First-principles data

DFT (LDA) predicts that Zn3V2O8 (P-1) has a computed smallest direct gap of 2.501 eV. In experiments on Zn3V2O8 (Cmce), the band gap is 2.96 eV (powder, UV-vis absorption edge with integrating sphere).